Calculated properties

Calculations on In<sub>4</sub>Al<sub>3</sub>NP<sub>6</sub> (R3m) with PET-OMat-S (machine-learned potential) yield a bulk modulus of 72 GPa.
With r2SCAN, we obtain for Sc4C2SbAs (P-6m2) (+1% biaxial strain in the (11-20) plane) a lattice constant a of 3.446 Å, a lattice constant c of 13.72 Å, a density of 4.760 g/cm³, a mean distance to the nearest neighbour of 2.470 Å, a shortest distance from As to its first shell of neighbours of 2.781 Å and a longest distance from As to its first shell of neighbours of 2.815 Å.
With r2SCAN, we obtain for Ti<sub>8</sub>C<sub>2</sub>N<sub>3</sub> (C2/m) (+1.5% biaxial (001) strain at constant perpendicular cell length) a mean distance to the nearest neighbour of 2.102 Å, a shortest distance from N to its first shell of neighbours of 2.092 Å and a longest distance from N to its first shell of neighbours of 2.128 Å.
With HSE06, we obtain for massicot (lead monoxide) (-1% [010] uniaxial strain) a theoretical smallest direct gap of 3.211 eV and a median energy of the optical transitions of 6.167 eV. In the lab, unstrained PbO (P4/nmm) shows a smallest direct gap of 2.84 eV (300 K, optical absorption).
With PBEsol, we obtain for NiCu4Ag4 (I4/mmm) a bulk modulus of 147 GPa.
With HSE06, we obtain for VAg<sub>2</sub> intermetallic (Immm) (remark: not the ground state; doubtful) a theoretical band gap of 0.00 eV.
With SevenNet-l3i5 (machine-learned potential), we obtain for the sodium gallium chloride Na<sub>4</sub>GaCl<sub>5</sub> (C2/m) (+2% (001) biaxial strain) an energy relative to the unstrained cell of 2.521 meV/atom and a mean in-plane stress, positive in tension of 0.806 GPa.
Calculations on hexagonal URb2F6 (P-62m, No. 189) with BEEF-vdW yield a volume of 18.1 Å³ per atom. Experiment gives URb2F6 (Cmcm) a volume of 17.70 Å³/atom (diffraction).
Calculations on zinc(II) oxide (ZnO) (R3m) (-2% (10-10) biaxial strain) with HSE06 yield a lattice constant c of 30.97 Å, a density of 5.724 g/cm³, a mean distance to the nearest neighbour of 1.972 Å, a shortest distance from Zn to its first shell of neighbours of 1.972 Å, a longest distance from Zn to its first shell of neighbours of 1.979 Å and a strain normal to the (10-10) plane of 2.163 %. Experiment gives unstrained ZnO (hexagonal, P63mc) a density of 5606 kg/m³ (293 K).
With LDA, we obtain for the zirconium titanium tin sulfide ZrTi<sub>2</sub>SnS<sub>8</sub> (P3m1) a hole mass (harmonic mean over directions) of 0.881 m_e.
With PBEsol+DMFT, we obtain for MnPd2In (Fm-3m) (+3% biaxial strain in the (001) plane) a largest lasting moment of a d shell in the paramagnet of 3.969 μB and a largest instantaneous moment of a d shell of 4.051 μB.
Calculations on Sr4Zn3Ga (Pmm2) with LDA (remark: doubtful: it relaxed to a cell whose proportions differ from the given one's by over 8%) yield a density of states within about 0.2 eV of the Fermi level of 0.887 states/eV per atom.